Simulation summary

Task: estimate the r2SCAN+rVV10 result for NaCuTe (P4/nmm).
Answer: volume per atom 22.1 Å^3/atom
Measurements on NaCuTe (P4/nmm) find a volume of 22.73 Å³/atom (diffraction).